DFT results

HInO2 [Pmn2_1, #31], (001) in-plane biaxial strain of -2.4% by DFT (PBE) (remark: doubtful) -> hole mass (harmonic mean over directions) 1.626 m_e
BN [F-43m, #216], pressurized to 1.5 GPa by revPBE -> calculated smallest direct gap 8.810 eV [measured: BN (hexagonal (layered), P63/mmc): smallest direct gap = 6.42 eV (film, 300 K, photocurrent excitation spectroscopy)]
HfZrCN [P2/m, #10], [001] axis strained uniaxially by -0.5% by MACE-MPA-0 (machine-learned potential) -> volume 12 Å³ per atom
TaNb3As2Bi2 [Pmm2, #25], [001] axis strained uniaxially by +3% by WC -> energy relative to the unstrained cell 6.757 meV/atom, uniaxial stress, positive in tension 3.384 GPa
TiMoSe4 [Imma] by DFT (PBE) -> density of states within about 0.4 eV of the Fermi level 0.632 states/eV per atom
Hf4CN3 [I4/mmm, #139], pressurized to 16 GPa by DFT (r2SCAN) -> volume 11 Å³ per atom
GdCo3B2 [P6/mmm, #191] by DFT (PBEsol) -> volume 11 Å³ per atom [measured: volume = 11.15 Å³/atom (diffraction)]
InGa3Se2S2 [P3m1, #156], [11-20] axis strained uniaxially by +2% by optB88-vdW -> mean electron effective mass 0.12 electron masses
Fe9CoPtPd [Pm, #6] by DFT (PBEsol) -> density of states within about 0.4 eV of the Fermi level 0.844 states/eV per atom, spin polarisation near the Fermi level -42.82 %, largest spin moment on one atom 2.742 μB
Al4PSb3 [P-4m2, #115] by GLLB-SC -> calculated smallest direct gap 1.579 eV
B20 PtAl [P213] by TPSS -> formation energy -1.0 eV per atom [measured: formation enthalpy = -47.95 kcal/mol (298 K)]
ScGe2GaTe5 [P3m1, #156], (0001) in-plane biaxial strain of +2% by rVV10 (remark: doubtful) -> energy relative to the unstrained cell 3.495 meV/atom